Relaxed structures from a DFT study of In on Cd's site in CdTe (F-43m)

They can include metastable forms and reference structures, such as a clean host or a free molecule. Learned potentials proposed many of the starting structures, and made any amorphous part.

A periodic cell (Cd26InTe27, charge +1), relaxed in r2SCAN+rVV10 with forces of up to 0.12 eV/Å left:
54
Lattice="9.7754 0 -9.7754 0 9.7754 -9.7754 9.7754 9.7754 0" pbc="T T T"
Te 11.415 11.409 -17.907
Te 14.67 14.663 -17.914
Te 17.918 17.907 -17.919
Te 8.148 11.393 -14.652
Te 14.669 11.411 -14.661
Te 11.415 14.655 -14.666
Te 17.914 14.66 -14.665
Te 14.663 17.911 -14.663
Te 11.404 8.147 -14.644
Cd 6.521 6.527 -13.028
Cd 9.777 9.785 -13.014
Cd 13.028 13.031 -13.023
Te 11.394 4.898 -11.399
Te 8.139 8.145 -11.409
Te 14.644 8.145 -11.401
Te 4.896 11.399 -11.392
Te 11.402 11.404 -11.401
Te 17.907 11.404 -11.421
Te 8.149 14.643 -11.404
Te 14.652 14.666 -11.412
Te 11.413 17.91 -11.409
In 9.777 0.012 -9.775
Cd 9.775 6.551 -9.776
Cd 6.533 9.783 -9.774
Cd 13.015 9.784 -9.771
Cd 9.775 13.03 -9.771
Cd 6.489 3.289 -9.746
Cd 3.281 6.508 -9.725
Te 8.148 4.896 -8.16
Te 14.651 11.396 -8.154
Te 4.904 8.15 -8.143
Te 11.405 8.141 -8.143
Te 8.149 11.398 -8.145
Te 11.4 14.647 -8.146
Cd 6.493 0.039 -6.496
Cd 3.262 3.264 -6.515
Cd 9.728 3.292 -6.494
Cd 0.041 6.505 -6.486
Cd 6.516 6.513 -6.512
Cd 13.032 6.531 -6.522
Cd 3.284 9.745 -6.487
Cd 9.775 9.778 -6.527
Cd 6.531 13.033 -6.526
Te 4.889 4.876 -4.889
Te 8.153 8.136 -4.898
Te 11.4 11.394 -4.901
Cd 3.288 0.046 -3.28
Cd 0.041 3.287 -3.283
Cd 6.513 3.261 -3.258
Cd 3.267 6.51 -3.262
Cd 9.752 6.491 -3.277
Cd 6.493 9.732 -3.283
Cd 3.279 3.297 -0.031
Cd 6.497 6.503 -0.041

A periodic cell (Cd26InTe27, charge -1), relaxed in r2SCAN+rVV10:
54
Lattice="9.7754 0 -9.7754 0 9.7754 -9.7754 9.7754 9.7754 0" pbc="T T T"
Cd 12.857 12.862 -19.458
Cd 16.233 16.257 -19.386
Te 11.071 11.101 -18.245
Te 14.547 14.558 -17.922
Te 17.83 17.887 -17.725
Cd 12.843 9.888 -16.466
Cd 9.862 12.861 -16.455
Cd 16.253 13.055 -16.26
Cd 13.04 16.288 -16.27
Cd 9.781 6.535 -16.216
Cd 6.511 9.828 -16.162
Te 11.389 14.559 -14.76
Te 14.566 11.37 -14.747
Te 11.443 8.175 -14.638
Te 8.197 11.447 -14.605
Te 17.903 14.656 -14.641
Te 14.673 17.9 -14.63
Cd 13.049 13.052 -13.059
Cd 9.923 16.261 -13.077
Cd 9.802 3.351 -12.996
Cd 6.543 6.536 -12.986
Cd 13.093 6.594 -12.976
Cd 3.364 9.825 -13.011
Cd 9.81 9.786 -12.992
Cd 16.284 9.955 -13.035
Cd 6.591 13.089 -12.948
Te 11.584 17.879 -11.466
Te 11.463 4.921 -11.359
Te 8.171 8.153 -11.356
Te 11.436 11.431 -11.368
Te 17.936 11.543 -11.374
Te 14.673 14.646 -11.404
Te 14.725 8.2 -11.339
Te 4.934 11.447 -11.34
Te 8.203 14.728 -11.332
Cd 3.334 6.529 -9.751
Cd 6.536 3.339 -9.724
Cd 9.806 6.523 -9.727
Cd 6.543 9.796 -9.716
Cd 13.074 9.828 -9.722
Cd 9.817 13.073 -9.723
Te 8.179 4.914 -8.073
Te 4.901 8.177 -8.087
Te 11.429 8.178 -8.109
Te 8.173 11.437 -8.095
Te 14.698 11.447 -8.079
Te 11.441 14.705 -8.095
Cd 3.298 3.321 -6.453
Cd 9.826 9.836 -6.464
Cd 6.568 6.595 -6.447
Te 4.947 4.928 -4.819
Te 8.205 8.204 -4.818
Te 11.453 11.45 -4.824
In 8.661 8.592 -1.1

A periodic cell (Cd26InTe27, atomic moments summing to 0.6 μB), relaxed in r2SCAN+rVV10:
54
Lattice="9.7754 0 -9.7754 0 9.7754 -9.7754 9.7754 9.7754 0" pbc="T T T"
Cd 16.283 16.283 -19.548
Te 11.431 11.457 -17.896
Te 14.663 14.653 -17.913
Te 17.849 17.871 -17.836
Cd 9.78 6.501 -16.264
Cd 13.037 9.779 -16.286
Te 11.403 8.144 -14.66
Te 8.141 11.401 -14.659
Te 14.665 11.395 -14.662
Te 11.412 14.649 -14.67
Te 17.909 14.652 -14.659
Te 14.662 17.896 -14.664
Cd 6.518 6.52 -13.031
Cd 9.774 9.784 -13.031
Cd 13.035 13.033 -13.033
Cd 9.785 16.278 -13.044
Te 11.494 17.869 -11.477
Te 11.402 4.898 -11.405
Te 8.14 8.145 -11.409
Te 14.665 8.142 -11.399
Te 4.893 11.404 -11.404
Te 11.404 11.399 -11.404
Te 17.887 11.471 -11.438
Te 8.152 14.662 -11.4
Te 14.661 14.657 -11.417
Cd 6.488 3.291 -9.76
Cd 3.281 6.502 -9.764
Cd 9.773 6.539 -9.777
Cd 6.518 9.783 -9.774
Cd 13.032 9.781 -9.773
Cd 9.777 13.037 -9.772
In 9.767 19.502 -9.786
Te 8.142 4.897 -8.15
Te 4.889 8.145 -8.145
Te 11.406 8.14 -8.144
Te 8.148 11.397 -8.144
Te 14.656 11.401 -8.146
Te 11.399 14.662 -8.147
Cd 6.477 0.017 -6.48
Cd 3.255 3.266 -6.52
Cd 9.752 3.286 -6.499
Cd 6.517 6.526 -6.51
Cd 13.033 6.518 -6.518
Cd 9.778 9.779 -6.514
Cd 6.518 13.032 -6.516
Te 4.887 4.881 -4.889
Te 8.154 8.138 -4.882
Te 11.407 11.4 -4.893
Cd 3.3 0.019 -3.295
Cd 0.021 3.289 -3.283
Cd 6.521 3.268 -3.253
Cd 3.265 6.525 -3.259
Cd 6.518 9.774 -3.258
Cd 3.279 3.292 -0.016

A periodic cell (Cd63InTe64, charge +1), relaxed in r2SCAN+rVV10:
128
Lattice="-13.0339 0 13.0339 0 13.0339 13.0339 -13.0339 13.0339 0" pbc="T T T"
Cd -3.287 3.287 0.035
Cd -6.52 6.518 0.002
Cd -9.752 9.756 0.043
Cd -3.284 0.039 3.282
Cd -6.526 3.266 3.265
Cd -0.043 3.287 3.284
Cd -9.768 6.507 3.267
Cd -3.267 6.523 3.265
Cd -12.993 9.754 3.285
Cd -6.508 9.766 3.269
Cd -9.749 12.997 3.286
Te -4.889 4.885 4.889
Te -8.146 8.141 4.89
Te -11.405 11.407 4.906
Te -14.662 14.661 4.904
Cd -6.517 0.002 6.516
Cd -9.767 3.265 6.507
Cd -3.267 3.265 6.527
Cd -13.032 6.518 6.515
Cd -6.517 6.513 6.517
Cd -0.002 6.517 6.519
Cd -16.293 9.778 6.524
Cd -9.767 9.766 6.527
Cd -3.266 9.762 6.51
Cd -13.035 13.036 6.543
Cd -6.518 13.03 6.517
Cd -9.78 16.292 6.523
Te -8.146 4.885 8.146
Te -11.409 8.144 8.146
Te -4.889 8.14 8.146
Te -8.147 11.407 8.149
Te -17.923 14.659 8.147
Te -14.659 17.919 8.146
Te -14.669 11.402 8.153
Te -11.403 14.666 8.153
Cd -12.994 3.287 9.749
Cd -3.285 12.991 9.748
Cd -9.748 0.042 9.75
Cd -6.509 3.265 9.769
Cd -16.293 6.526 9.774
Cd -9.768 6.524 9.767
Cd -3.266 6.506 9.767
Cd -0.036 9.749 9.751
Cd -19.546 9.778 9.779
Cd -13.032 9.778 9.775
Cd -6.526 9.764 9.767
Cd -16.291 13.037 9.779
Cd -9.779 13.029 9.779
Cd -13.038 16.29 9.78
Cd -6.526 16.291 9.774
Cd -9.775 19.545 9.778
Te -11.409 4.906 11.408
Te -8.147 8.143 11.409
Te -14.669 8.154 11.4
Te -17.916 11.401 11.404
Te -11.408 11.403 11.405
Te -4.905 11.405 11.406
Te -21.165 14.662 11.41
Te -14.662 14.661 11.406
Te -8.154 14.666 11.402
Te -17.921 17.92 11.409
Te -11.402 17.916 11.402
Te -14.662 21.165 11.405
In -13.034 0.006 13.033
Cd -9.751 3.29 12.997
Cd -13.035 6.549 13.033
Cd -6.515 6.518 13.032
Cd -16.292 9.777 13.038
Cd -9.778 9.778 13.029
Cd -3.282 9.753 12.993
Cd -19.526 13.036 13.036
Cd -13.035 13.032 13.035
Cd -6.544 13.035 13.033
Cd -16.289 16.29 13.031
Cd -9.78 16.29 13.038
Cd -13.034 19.529 13.035
Te -14.661 4.905 14.656
Te -17.923 8.144 14.659
Te -11.401 8.153 14.668
Te -21.162 11.407 14.665
Te -14.662 11.401 14.663
Te -8.153 11.399 14.665
Te -24.436 14.668 14.667
Te -17.915 14.666 14.668
Te -11.406 14.659 14.663
Te -4.904 14.661 14.658
Te -21.182 17.921 14.669
Te -14.665 17.916 14.667
Te -8.148 17.92 14.659
Te -17.917 21.184 14.665
Te -11.406 21.165 14.664
Te -14.663 24.438 14.663
Cd -9.777 6.524 16.293
Cd -13.038 9.776 16.292
Cd -6.523 9.775 16.29
Cd -16.29 13.027 16.29
Cd -9.779 13.035 16.291
Cd -19.543 16.293 16.293
Cd -13.031 16.289 16.29
Cd -16.291 19.546 16.291
Te -14.659 8.142 17.922
Te -17.919 11.405 17.924
Te -11.402 11.398 17.917
Te -21.183 14.669 17.921
Te -14.665 14.663 17.915
Te -8.146 14.658 17.921
Te -24.437 17.92 17.919
Te -17.919 17.923 17.925
Te -11.409 17.919 17.922
Te -21.178 21.178 17.923
Te -14.667 21.186 17.918
Te -17.92 24.435 17.917
Cd -9.775 9.776 19.545
Cd -13.034 13.032 19.527
Cd -16.29 16.289 19.545
Cd -19.551 19.55 19.551
Te -14.661 11.403 21.164
Te -17.919 14.665 21.183
Te -11.407 14.661 21.164
Te -21.182 17.922 21.177
Te -14.667 17.92 21.182
Te -24.433 21.181 21.183
Te -17.927 21.181 21.179
Te -21.183 24.436 21.183
Te -14.667 14.666 24.434
Te -17.922 17.921 24.431
Te -21.185 21.185 24.437
Te -24.436 24.44 24.437

A periodic cell (Cd63InTe64, charge -1), relaxed in r2SCAN+rVV10:
128
Lattice="-13.0339 0 13.0339 0 13.0339 13.0339 -13.0339 13.0339 0" pbc="T T T"
Cd -9.782 6.535 3.249
Cd -6.508 3.26 3.254
Cd -13.03 9.75 3.311
Cd -16.324 13.046 3.328
Te -4.889 4.896 4.892
Te -8.142 8.151 4.886
Te -11.382 11.418 4.87
Te -14.651 14.693 4.878
Cd -0.02 6.429 6.427
Cd -6.59 13.016 6.44
Cd -9.781 3.26 6.523
Cd -3.251 3.261 6.512
Cd -6.512 6.53 6.52
Cd -9.781 9.787 6.505
Cd -13.053 13.015 6.481
Cd -9.797 16.265 6.468
Te -8.141 4.896 8.14
Te -11.405 8.14 8.133
Te -4.88 8.154 8.15
Te -14.675 11.393 8.133
Te -8.147 11.399 8.146
Te -11.414 14.645 8.128
Te -17.927 14.665 8.136
Te -14.667 17.92 8.149
Cd -22.741 13.047 9.744
Cd -6.534 16.278 9.748
Cd -9.782 19.523 9.748
Cd -13.022 3.311 9.754
Cd -6.519 3.262 9.777
Cd -9.775 6.518 9.777
Cd -13.041 9.765 9.764
Cd -6.501 9.795 9.785
Cd -16.304 13.028 9.763
Cd -9.777 13.037 9.767
Cd -13.027 16.281 9.764
Cd -16.277 19.564 9.788
Te -11.375 4.883 11.412
Te -14.671 8.133 11.395
Te -8.144 8.153 11.395
Te -17.932 11.393 11.393
Te -11.408 11.398 11.396
Te -4.865 11.411 11.402
Te -21.186 14.695 11.413
Te -14.67 14.659 11.397
Te -8.146 14.657 11.403
Te -17.917 17.922 11.398
Te -11.408 17.913 11.402
Te -14.662 21.2 11.404
In -1.13 11.881 11.902
Cd -16.311 3.308 13.048
Cd -6.607 6.429 13.008
Cd -13.049 6.481 13.017
Cd -22.749 9.747 13.036
Cd -16.302 9.765 13.026
Cd -9.782 9.767 13.034
Cd -19.584 13.019 13.012
Cd -13.038 13.03 13.028
Cd -6.499 13.027 13.024
Cd -16.301 16.285 13.037
Cd -9.769 16.293 13.034
Cd -6.515 19.534 13.028
Cd -13.043 19.561 13.017
Cd -22.981 16.124 13.121
Cd -16.335 22.775 13.153
Te -24.725 14.367 14.372
Te -11.415 8.129 14.648
Te -17.935 14.648 14.649
Te -21.264 17.832 14.62
Te -14.653 4.882 14.691
Te -17.929 8.137 14.661
Te -21.19 11.417 14.682
Te -14.669 11.398 14.658
Te -8.147 11.403 14.652
Te -11.404 14.659 14.661
Te -4.884 14.665 14.668
Te -14.663 17.917 14.654
Te -8.149 17.922 14.67
Te -18.01 21.086 14.653
Te -11.408 21.187 14.655
Te -14.708 24.404 14.82
Cd -22.972 13.129 16.123
Cd -25.976 16.123 16.116
Cd -16.285 6.517 16.293
Cd -6.539 9.748 16.278
Cd -19.554 9.787 16.284
Cd -13.028 9.767 16.284
Cd -16.296 13.04 16.287
Cd -9.764 13.036 16.294
Cd -19.595 16.267 16.267
Cd -13.032 16.297 16.292
Cd -22.831 19.501 16.267
Cd -16.317 19.525 16.281
Te -21.257 14.62 17.84
Te -24.478 17.832 17.835
Te -14.667 8.153 17.924
Te -17.917 11.402 17.919
Te -11.405 11.405 17.913
Te -14.661 14.661 17.917
Te -8.146 14.675 17.921
Te -17.955 17.887 17.892
Te -11.396 17.924 17.915
Te -21.207 21.141 17.892
Te -14.686 21.135 17.927
Te -17.966 24.408 17.931
Cd -9.785 9.749 19.528
Cd -6.523 13.032 19.544
Cd -16.317 16.279 19.531
Cd -19.567 19.528 19.53
Cd -13.039 19.538 19.548
Cd -16.304 22.791 19.538
Cd -16.278 9.797 19.566
Cd -13.035 13.029 19.559
Te -17.993 14.649 21.105
Te -21.204 17.885 21.142
Te -14.684 17.918 21.145
Te -24.444 21.088 21.092
Te -21.169 24.41 21.138
Te -14.659 11.416 21.196
Te -11.399 14.667 21.183
Te -17.935 21.155 21.165
Cd -16.302 13.165 22.794
Cd -16.3 19.532 22.8
Cd -25.946 22.778 22.767
Cd -19.561 22.79 22.796
Te -14.672 14.81 24.427
Te -17.952 17.914 24.416
Te -21.17 21.13 24.414
Te -24.278 24.404 24.397

A periodic cell (Cd63InTe64, atomic moments summing to 0.6 μB), relaxed in r2SCAN+rVV10:
128
Lattice="-13.0339 0 13.0339 0 13.0339 13.0339 -13.0339 13.0339 0" pbc="T T T"
Cd -3.284 3.288 0.014
Cd -6.516 6.517 0.004
Cd -9.745 9.752 0.011
Cd -3.299 0.022 3.296
Cd -6.526 3.267 3.258
Cd -0.017 3.287 3.279
Cd -9.78 6.523 3.256
Cd -3.264 6.529 3.263
Cd -13.029 9.753 3.291
Cd -6.516 9.782 3.264
Cd -9.767 13.038 3.27
Te -4.892 4.892 4.887
Te -8.149 8.149 4.885
Te -11.406 11.413 4.889
Te -14.666 14.669 4.894
Cd -6.517 0.01 6.517
Cd -9.772 3.267 6.509
Cd -3.262 3.269 6.523
Cd -13.029 6.516 6.519
Cd -6.515 6.526 6.517
Cd -0.005 6.516 6.515
Cd -16.295 9.773 6.522
Cd -9.772 9.783 6.516
Cd -13.038 13.036 6.52
Cd -6.517 13.033 6.517
Cd -9.776 16.289 6.516
Te -8.144 4.893 8.143
Te -4.882 8.15 8.149
Te -11.402 8.152 8.141
Te -14.667 11.405 8.145
Te -8.143 11.405 8.149
Te -17.918 14.665 8.149
Te -11.407 14.661 8.144
Te -14.662 17.923 8.154
Cd -9.734 0.023 9.737
Cd -13.017 3.287 9.752
Cd -6.509 3.27 9.773
Cd -16.292 6.518 9.776
Cd -9.769 6.529 9.77
Cd -19.547 9.772 9.775
Cd -13.034 9.777 9.772
Cd -6.511 9.781 9.776
Cd -16.292 13.034 9.777
Cd -9.778 13.032 9.774
Cd -13.034 16.289 9.776
Cd -6.518 16.288 9.774
Cd -9.773 19.543 9.774
Cd -16.287 19.557 9.779
Te -11.402 4.902 11.401
Te -14.666 8.15 11.402
Te -8.14 8.152 11.403
Te -17.924 11.405 11.403
Te -11.407 11.402 11.402
Te -4.882 11.409 11.408
Te -21.172 14.67 11.404
Te -14.662 14.659 11.405
Te -8.149 14.659 11.403
Te -17.913 17.925 11.407
Te -11.405 17.917 11.404
Te -14.655 21.185 11.407
Cd -9.754 3.288 13.019
Cd -13.036 6.528 13.031
Cd -6.517 6.517 13.03
Cd -16.295 9.777 13.034
Cd -9.776 9.776 13.03
Cd -3.279 9.754 13.03
Cd -19.548 13.035 13.034
Cd -13.034 13.031 13.034
Cd -6.522 13.033 13.033
Cd -16.291 16.289 13.034
Cd -9.777 16.288 13.034
Cd -13.034 19.545 13.034
In -13.035 26.036 13.026
Te -14.667 4.901 14.664
Te -11.405 8.149 14.662
Te -17.927 8.152 14.665
Te -21.18 11.412 14.667
Te -14.664 11.402 14.662
Te -8.148 11.401 14.662
Te -24.402 14.72 14.701
Te -17.919 14.66 14.664
Te -11.405 14.658 14.662
Te -4.897 14.669 14.662
Te -21.172 17.929 14.668
Te -14.662 17.917 14.664
Te -8.155 17.925 14.661
Te -17.93 21.168 14.669
Te -11.412 21.186 14.661
Te -14.732 24.388 14.739
Cd -9.779 6.517 16.29
Cd -13.036 9.775 16.292
Cd -6.522 9.772 16.291
Cd -16.29 13.032 16.292
Cd -9.777 13.031 16.291
Cd -19.55 16.289 16.292
Cd -13.033 16.288 16.292
Cd -16.294 19.544 16.293
Te -14.666 8.152 17.926
Te -17.917 11.406 17.925
Te -11.405 11.401 17.921
Te -21.174 14.665 17.927
Te -14.661 14.659 17.922
Te -8.149 14.664 17.916
Te -24.435 17.927 17.928
Te -17.922 17.915 17.922
Te -11.406 17.924 17.915
Te -21.179 21.173 17.92
Te -14.673 21.166 17.933
Te -17.938 24.428 17.935
Cd -9.774 9.772 19.544
Cd -13.032 13.032 19.548
Cd -16.292 16.289 19.55
Cd -19.552 19.545 19.55
Cd -16.29 9.781 19.556
Te -14.657 11.407 21.185
Te -17.927 14.665 21.173
Te -11.402 14.669 21.172
Te -21.18 17.915 21.179
Te -14.668 17.928 21.172
Te -24.429 21.165 21.167
Te -17.924 21.173 21.179
Te -21.165 24.428 21.164
Cd -13.031 9.751 22.783
Cd -16.303 13.035 22.797
Te -14.706 14.725 24.397
Te -17.931 17.928 24.433
Te -21.171 21.167 24.431
Te -24.359 24.383 24.367

A periodic cell (Cd26InTe27, charge +1), relaxed in HSE06 with forces of up to 0.15 eV/Å left:
54
Lattice="9.7754 0 -9.7754 0 9.7754 -9.7754 9.7754 9.7754 0" pbc="T T T"
Te 11.392 11.386 -17.929
Te 14.668 14.662 -17.918
Te 17.944 17.933 -17.945
Te 11.405 8.145 -14.652
Te 8.148 11.395 -14.658
Te 14.667 11.406 -14.661
Te 11.409 14.656 -14.665
Te 17.919 14.661 -14.664
Te 14.662 17.917 -14.664
Cd 6.521 6.528 -13.028
Cd 9.776 9.784 -13.019
Cd 13.028 13.033 -13.024
Te 11.398 4.89 -11.401
Te 8.142 8.144 -11.406
Te 14.652 8.142 -11.403
Te 4.891 11.4 -11.396
Te 11.402 11.401 -11.402
Te 17.932 11.38 -11.396
Te 8.148 14.65 -11.404
Te 14.656 14.664 -11.407
Te 11.383 17.934 -11.383
In 9.777 0.012 -9.774
Cd 9.774 6.543 -9.776
Cd 6.529 9.783 -9.773
Cd 13.02 9.782 -9.773
Cd 9.776 13.032 -9.771
Cd 6.495 3.284 -9.747
Cd 3.275 6.512 -9.733
Te 8.146 4.889 -8.156
Te 14.658 11.397 -8.153
Te 4.897 8.145 -8.142
Te 11.403 8.142 -8.145
Te 8.149 11.398 -8.146
Te 11.402 14.653 -8.145
Cd 6.5 0.037 -6.502
Cd 3.263 3.264 -6.514
Cd 9.734 3.287 -6.497
Cd 0.037 6.51 -6.495
Cd 6.516 6.513 -6.511
Cd 13.032 6.53 -6.521
Cd 3.28 9.749 -6.492
Cd 9.775 9.778 -6.524
Cd 6.529 13.034 -6.524
Te 4.888 4.877 -4.888
Te 8.15 8.136 -4.892
Te 11.401 11.395 -4.894
Cd 3.28 0.041 -3.273
Cd 0.036 3.283 -3.278
Cd 6.514 3.263 -3.259
Cd 3.266 6.511 -3.262
Cd 9.75 6.501 -3.272
Cd 6.499 9.738 -3.278
Cd 3.276 3.29 -0.028
Cd 6.504 6.508 -0.036

A periodic cell (Cd26InTe27, net moment 1 μB), relaxed in HSE06:
54
Lattice="9.7754 0 -9.7754 0 9.7754 -9.7754 9.7754 9.7754 0" pbc="T T T"
Cd 16.283 16.283 -19.548
Te 11.431 11.457 -17.896
Te 14.663 14.653 -17.913
Te 17.849 17.871 -17.836
Cd 9.78 6.501 -16.264
Cd 13.037 9.779 -16.286
Te 11.403 8.144 -14.66
Te 8.141 11.401 -14.659
Te 14.665 11.395 -14.662
Te 11.412 14.649 -14.67
Te 17.909 14.652 -14.659
Te 14.662 17.896 -14.664
Cd 6.518 6.52 -13.031
Cd 9.774 9.784 -13.031
Cd 13.035 13.033 -13.033
Cd 9.785 16.278 -13.044
Te 11.494 17.869 -11.477
Te 11.402 4.898 -11.405
Te 8.14 8.145 -11.409
Te 14.665 8.142 -11.399
Te 4.893 11.404 -11.404
Te 11.404 11.399 -11.404
Te 17.887 11.471 -11.438
Te 8.152 14.662 -11.4
Te 14.661 14.657 -11.417
Cd 6.488 3.291 -9.76
Cd 3.281 6.502 -9.764
Cd 9.773 6.539 -9.777
Cd 6.518 9.783 -9.774
Cd 13.032 9.781 -9.773
Cd 9.777 13.037 -9.772
In 9.767 19.502 -9.786
Te 8.142 4.897 -8.15
Te 4.889 8.145 -8.145
Te 11.406 8.14 -8.144
Te 8.148 11.397 -8.144
Te 14.656 11.401 -8.146
Te 11.399 14.662 -8.147
Cd 6.477 0.017 -6.48
Cd 3.255 3.266 -6.52
Cd 9.752 3.286 -6.499
Cd 6.517 6.526 -6.51
Cd 13.033 6.518 -6.518
Cd 9.778 9.779 -6.514
Cd 6.518 13.032 -6.516
Te 4.887 4.881 -4.889
Te 8.154 8.138 -4.882
Te 11.407 11.4 -4.893
Cd 3.3 0.019 -3.295
Cd 0.021 3.289 -3.283
Cd 6.521 3.268 -3.253
Cd 3.265 6.525 -3.259
Cd 6.518 9.774 -3.258
Cd 3.279 3.292 -0.016

A periodic cell (Cd26InTe27, charge -1), relaxed in HSE06:
54
Lattice="9.7754 0 -9.7754 0 9.7754 -9.7754 9.7754 9.7754 0" pbc="T T T"
Cd 12.859 12.869 -19.461
Cd 16.227 16.253 -19.388
Te 11.098 11.117 -18.218
Te 14.548 14.554 -17.916
Te 17.824 17.878 -17.719
Cd 12.852 9.882 -16.457
Cd 9.857 12.867 -16.452
Cd 16.262 13.052 -16.261
Cd 13.043 16.291 -16.268
Cd 9.786 6.536 -16.216
Cd 6.512 9.833 -16.168
Te 11.396 14.556 -14.76
Te 14.569 11.373 -14.743
Te 11.444 8.171 -14.633
Te 8.19 11.45 -14.604
Te 17.91 14.653 -14.639
Te 14.673 17.904 -14.63
Cd 9.922 16.257 -13.081
Cd 9.806 3.342 -12.994
Cd 6.542 6.534 -12.989
Cd 13.089 6.593 -12.977
Cd 3.361 9.831 -13.012
Cd 9.806 9.79 -12.998
Cd 16.282 9.953 -13.035
Cd 13.048 13.048 -13.049
Cd 6.583 13.091 -12.955
Te 11.592 17.874 -11.474
Te 11.461 4.924 -11.365
Te 8.171 8.155 -11.36
Te 11.432 11.426 -11.364
Te 17.928 11.546 -11.381
Te 14.674 14.646 -11.398
Te 14.715 8.198 -11.343
Te 4.934 11.452 -11.346
Te 8.196 14.717 -11.338
Cd 6.538 3.333 -9.722
Cd 3.331 6.531 -9.746
Cd 9.805 6.525 -9.729
Cd 6.538 9.797 -9.722
Cd 13.075 9.826 -9.721
Cd 9.815 13.074 -9.725
Te 8.174 4.919 -8.075
Te 4.905 8.173 -8.087
Te 11.428 8.178 -8.11
Te 8.175 11.431 -8.101
Te 14.694 11.449 -8.08
Te 11.441 14.703 -8.095
Cd 3.298 3.324 -6.456
Cd 9.824 9.833 -6.463
Cd 6.566 6.591 -6.448
Te 4.941 4.931 -4.821
Te 8.199 8.2 -4.826
Te 11.454 11.452 -4.831
In 8.677 8.615 -1.081

A periodic cell (Cd26InTe27, charge +1), relaxed in DD-RSH-CAM:
54
Lattice="9.7754 0 -9.7754 0 9.7754 -9.7754 9.7754 9.7754 0" pbc="T T T"
Te 11.399 11.394 -17.923
Te 14.669 14.663 -17.915
Te 17.934 17.925 -17.934
Te 8.149 11.395 -14.654
Te 14.667 11.409 -14.661
Te 11.412 14.658 -14.663
Te 17.915 14.662 -14.665
Te 14.662 17.914 -14.663
Te 11.404 8.146 -14.648
Cd 6.521 6.529 -13.028
Cd 9.776 9.783 -13.016
Cd 13.028 13.033 -13.024
Te 11.397 4.893 -11.4
Te 8.142 8.144 -11.406
Te 14.649 8.144 -11.402
Te 4.895 11.399 -11.395
Te 11.402 11.402 -11.403
Te 17.925 11.39 -11.403
Te 8.149 14.645 -11.403
Te 14.656 14.665 -11.41
Te 11.394 17.927 -11.393
In 9.777 0.011 -9.774
Cd 9.774 6.544 -9.776
Cd 6.532 9.782 -9.772
Cd 13.017 9.781 -9.774
Cd 9.776 13.028 -9.771
Cd 6.492 3.287 -9.745
Cd 3.278 6.507 -9.731
Te 8.148 4.893 -8.156
Te 14.653 11.396 -8.154
Te 4.9 8.147 -8.143
Te 11.404 8.142 -8.145
Te 8.148 11.399 -8.145
Te 11.401 14.649 -8.146
Cd 6.496 0.04 -6.497
Cd 3.263 3.264 -6.513
Cd 9.734 3.29 -6.493
Cd 0.039 6.506 -6.492
Cd 6.515 6.512 -6.511
Cd 13.031 6.53 -6.521
Cd 3.283 9.747 -6.489
Cd 9.775 9.777 -6.527
Cd 6.529 13.034 -6.524
Te 4.888 4.877 -4.888
Te 8.15 8.138 -4.897
Te 11.4 11.395 -4.898
Cd 3.283 0.043 -3.277
Cd 0.037 3.286 -3.282
Cd 6.513 3.262 -3.26
Cd 3.265 6.511 -3.262
Cd 9.746 6.498 -3.274
Cd 6.496 9.737 -3.281
Cd 3.281 3.292 -0.03
Cd 6.501 6.504 -0.038

A periodic cell (Cd26InTe27, net moment 1 μB), relaxed in DD-RSH-CAM:
54
Lattice="9.7754 0 -9.7754 0 9.7754 -9.7754 9.7754 9.7754 0" pbc="T T T"
Cd 16.283 16.283 -19.548
Te 11.431 11.457 -17.896
Te 14.663 14.653 -17.913
Te 17.849 17.871 -17.836
Cd 9.78 6.501 -16.264
Cd 13.037 9.779 -16.286
Te 11.403 8.144 -14.66
Te 8.141 11.401 -14.659
Te 14.665 11.395 -14.662
Te 11.412 14.649 -14.67
Te 17.909 14.652 -14.659
Te 14.662 17.896 -14.664
Cd 6.518 6.52 -13.031
Cd 9.774 9.784 -13.031
Cd 13.035 13.033 -13.033
Cd 9.785 16.278 -13.044
Te 11.494 17.869 -11.477
Te 11.402 4.898 -11.405
Te 8.14 8.145 -11.409
Te 14.665 8.142 -11.399
Te 4.893 11.404 -11.404
Te 11.404 11.399 -11.404
Te 17.887 11.471 -11.438
Te 8.152 14.662 -11.4
Te 14.661 14.657 -11.417
Cd 6.488 3.291 -9.76
Cd 3.281 6.502 -9.764
Cd 9.773 6.539 -9.777
Cd 6.518 9.783 -9.774
Cd 13.032 9.781 -9.773
Cd 9.777 13.037 -9.772
In 9.767 19.502 -9.786
Te 8.142 4.897 -8.15
Te 4.889 8.145 -8.145
Te 11.406 8.14 -8.144
Te 8.148 11.397 -8.144
Te 14.656 11.401 -8.146
Te 11.399 14.662 -8.147
Cd 6.477 0.017 -6.48
Cd 3.255 3.266 -6.52
Cd 9.752 3.286 -6.499
Cd 6.517 6.526 -6.51
Cd 13.033 6.518 -6.518
Cd 9.778 9.779 -6.514
Cd 6.518 13.032 -6.516
Te 4.887 4.881 -4.889
Te 8.154 8.138 -4.882
Te 11.407 11.4 -4.893
Cd 3.3 0.019 -3.295
Cd 0.021 3.289 -3.283
Cd 6.521 3.268 -3.253
Cd 3.265 6.525 -3.259
Cd 6.518 9.774 -3.258
Cd 3.279 3.292 -0.016
